Benchmark for NaSiBO4 (P63)

Volume. Calculations give 10.1 Å³/atom with r2SCAN+rVV10 and 10.23 Å³/atom with r²SCAN. Experiment gives 10.25 Å³/atom (diffraction).